Computed values

Within PBE, RbMnF4 [P2] is found to have a mass per unit volume of 3.41 g/cm³ and a cohesive energy per atom of 4.17 eV per atom.
Within PBE, tetragonal AlFe₂Ni [P4₂/mmc] is found to have a maximum local moment m_max of 2.63 Bohr magnetons, a μ_0M_s of 1.13 T, a magnitude of the spin polarization at the Fermi level of 24 % and an E(lowest non-FM order) − E(FM) of 108 meV per magnetic atom. As measured, AlFe2Ni (inverse Heusler, Hg2CuTi type, F-43m) has a saturation moment per atom of 1.115 μB (SQUID magnetometry).
Within r²SCAN, hexagonal AsLa₃Tl [P6₃/mmc] is found to have a mass per unit volume of 7.50 g/cm³, a cohesive energy per atom of 4.23 eV per atom and a DOS at EF of 0.612 per eV per atom.
Within PBE, CsCu2AuSe2 [C2/m] is found to have a formation energy of -0.48 eV per atom.
Within r²SCAN, hexagonal GdPdZn [P6̄2m] is found to have a formation energy of -0.71 eV per atom.
Within HSE06, BaSiN2 [I222] is found to have a net spin moment of 0.00 Bohr magnetons per atom.
Within r²SCAN, rhombohedral gallium oxyhydroxide [R3m] is found to have a mass per unit volume of 4.85 g/cm³, an energy relative to competing phases of 24 meV/atom and a cohesive energy per atom of 4.41 eV per atom. In experiments on GaO(OH) (phase not stated), the density is 5.23 g/cm³ (orthorhombic).
Within r²SCAN, cubic Be₂PtTi [Fm3̄m] is found to have a volume per atom of 11.6 Å3/atom.
Within r²SCANh, trigonal F₆GeLiNa [P321] is found to have a volume per atom of 11.7 Å3/atom.
Within HSE06, Cu2ZnTiS4 [I-4] is found to have a calculated minimum vertical gap between the valence and conduction bands of 2.82 eV.
orthorhombic AlF₆RbZn [Imma] was studied in r²SCAN, where its mass per unit volume equals 3.85 g/cm³, its energy relative to competing phases equals -15 meV/atom and its cohesive energy per atom equals 4.55 eV per atom.
Ti2MoGe6 [C222] was studied in the RPA on formation and cohesion (on PBEsol's orbitals), where its E_coh (RPA) equals 4.47 eV per atom.